Computed values

Task: estimate the GW (G₀W₀@PBE) result for potassium selenide (K2Se) (Fm-3m) (in the unit cell of K2S).
Answer: calculated band gap 4.1 eV

Task: estimate the r²SCAN result for molybdenum aluminum nitride (MoAlN2) (P3m1).
Answer: formation enthalpy -0.7 eV/atom

Task: estimate the LDA (VWN) result for cubic BiK3 (under 0.5 GPa).
Answer: calculated smallest valence-to-conduction band gap at the same k-point 0.200 eV

Q: What does PBE0@PBE give for zinc-blende ZnS (F-43m) (under 4.5 GPa)?
A: The calculated smallest valence-to-conduction band gap at the same k-point is 4.414 eV.
In the lab, ZnS (β, F-43m) at ambient pressure shows a band gap of 3.54 eV (300 K).

Task: estimate the PBE result for scandium gallium nitride (ScGaN2) (P3m1) (+3% isotropic strain within the (0001) plane).
Answer: mean atomic volume 14 A^3/atom

Task: estimate the PBEsol result for intermetallic CuRh3 (Pm-3m).
Answer: formation enthalpy 0.1 eV/atom

Task: estimate the PBEsol result for half-Heusler CoZrAs.
Answer: formation enthalpy -0.9 eV/atom

Q: What does PBEsol give for barium strontium magnesium antimonide (BaSrMg4Sb4) (C2/m)?
A: The polycrystalline longitudinal sound velocity is 4.141 km/s, the polycrystalline transverse sound velocity is 2.445 km/s and the Θ_D (elastic) is 257.6 K.

Q: What does PBEsol give for barium ruthenium phosphide (BaRu2P2) (I4/mmm)?
A: The calculated band gap is 0.0 eV.

Task: estimate the HSE06 result for 3C-GaP.
Answer: calculated smallest valence-to-conduction band gap at the same k-point 2.897 eV
As measured, GaP (F-43m) has a smallest direct gap of 2.78 eV (zincblende, 300 K).

Task: estimate the MACE-MPA-0 (machine-learned potential) result for scandium indium nitride (ScInN2) (R-3m).
Answer: bulk modulus K 158 GPa

Q: What does PBEsol give for AlBN2 (R3m) (+3% biaxial strain in the (0001) plane, other dimensions held)?
A: The CBM effective mass is 0.40 mₑ.

Q: What does r²SCAN give for titanium niobium boride (TiNbB) (P3m1)?
A: The resistivity ρ at 300 K is 37 micro-ohm cm.

Q: What does rev-vdW-DF2 give for C (R-3m) (-2.4% isotropic strain within the (0001) plane)?
A: The perpendicular strain ε_⊥ along the (0001) normal is -0.658 %.

Q: What does PBEsol give for D022 Al3Ti (-0.75% isotropic strain within the (001) plane) (remark: without LO-TO splitting)?
A: The highest Γ-point phonon frequency is 361 cm⁻¹.

Task: estimate the PET-OMAD-S (machine-learned potential) result for rock-salt HfN (Fm-3m).
Answer: mean atomic volume 11 A^3/atom
In experiments on it, the volume is 11.53 Å³/atom (diffraction).

Q: What does PBEsol give for In2AlP3 (P-3m1)?
A: The bulk modulus K is 91 GPa.

Q: What does WC give for Si2N (P42/mnm)?
A: The near-Fermi-level density of states (DOS, window half-width ≈ 0.2 eV) is 0.270 states/eV per atom.

Q: What does PBEsol give for Al3InSb2As2 (P-4m2)?
A: The bulk modulus K is 58 GPa.

Q: What does PBEsol give for calcium lead nitride (Ca2PbN2) (I4/mmm) (remark: doubtful)?
A: The near-Fermi-level density of states (DOS, window half-width ≈ 0.2 eV) is 0.246 states/eV per atom.

Q: What does AM05 give for rubidium lanthanum oxide (RbLaO2) (R-3m)?
A: The calculated band gap is 3.5 eV.

Q: What does PBEsol give for vanadium tantalum oxide (VTaO4) (I-4m2)?
A: The near-Fermi-level density of states (DOS, window half-width ≈ 0.2 eV) is 0.495 states/eV per atom, the spin polarization near the Fermi level is 90.76 %, the G_Hill is 52.52 GPa, the aggregate Young's modulus Y (VRH) is 143.1 GPa, the c11 is 385.7 GPa and the c12 is 162.6 GPa.

Task: estimate the PBEsol+D3(BJ) result for GaBPSb (P3m1) (+3% isotropic strain within the (0001) plane).
Answer: CBM effective mass 0.28 mₑ

Task: estimate the PBEsol result for B3 BeTe (-1.6% isotropic strain within the (001) plane).
Answer: ρ 5.249 g/cm³, mean nearest-neighbor separation 2.413 Å, shortest Te–neighbor distance in the first coordination shell 2.413 Å, distance from tellurium to the furthest atom in its first coordination sphere 2.413 Å and perpendicular strain ε_⊥ along the (001) normal 1.267 %
As measured, unstrained BeTe (zincblende, F-43m) has a density of 5.09 g/cm³ (calculated density).